First-principles data

crystal & space group & case & method & remark & net magnetic moment μ [μB/atom] & observed \\
\hline
Fe2Ni & P-3m1 & -2% biaxial strain in the (0001) plane & DFT-PBE & - & 1.9 & - \\
MnNiAl2 & P4/mmm, #123 & - & r2SCAN+rVV10 & - & 0.6 & Ni0.5Mn0.5Al (alloy, Pm-3m): saturation moment per atom = 0.385 μB (4 K, vibrating sample magnetometry) \\
ScBi2FeO6 & R3, #146 & -1% isotropic strain within the (0001) plane & DFT-PBE & - & 0.5 & - \\
MnFe2CoNi8 & Pmm2, #25 & +2.4% [010] uniaxial strain & RPBE & - & 1.3 & - \\
Co5O8 & F-43m & - & DFT (LDA) & - & 0.4 & - \\
CrNbO4 & Cmmm, #65 & uniaxially strained by +2.25% along [010], zero transverse strain & revPBE & - & 0.5 & - \\
Mn2SbP4 & Pnma, #62 & - & DFT-PBE & - & 0.0 & - \\
FeMoPBi & P3m1 & +1.12% shear strain between [0001] and [1-100] & SCAN & - & 0.4 & - \\
Na4PdCrO5 & Cmcm & - & PBE+U & - & 0.2 & - \\
Co3InN & Pm-3m & +1% uniaxial strain along [111] & DFT-PBE & - & 0.6 & - \\
RbTiSSe & Pmm2, #25 & - & DFT-r2SCAN & - & 0.2 & - \\
Ba2AsVO6 & Amm2 & - & DFT-r2SCAN & doubtful: the k-mesh, or the interpolation on it, may be too coarse & 0.1 & - \\
VFeP & Pnma, #62 & - & DFT-PBE & - & 0.0 & - \\
Ta6VSiC4 & P-6m2 & - & rSCAN & - & 0.2 & - \\
BaCaRu2O6 & I-42m, #121 & - & DFT-PBEsol & - & 0.3 & - \\
V2Co21C6 & Fm-3m, #225 & - & DFT-PBE & - & 0.6 & - \\
Mn2VPO7 & Cm, #8 & - & PBE+U & - & 0.9 & - \\
HFeSe2 & P-1 & - & DFT-PBE & - & 0.0 & - \\
K2MnCoF6 & P4/mmm, #123 & +1.6% [100] uniaxial strain & DFT-PBEsol & not the ground state & 0.8 & - \\
Fe2CoPt & Pmm2, #25 & +1.6% isotropic strain within the (001) plane & PBE+rVV10L & - & 2.0 & - \\
Cr4Co2B & Fd-3m, #227 & - & DFT-PBE & - & 0.2 & - \\
MnFeCo3Ni3 & P4mm, #99 & - & DFT (LDA) & - & 1.4 & - \\
SrCaRuO4 & I4mm, #107 & - & DFT (LDA) & - & 0.0 & - \\
Li6CoSn2 & P-62m & on the lattice of Li6CoBi2 & DFT-PBEsol & - & 0.1 & - \\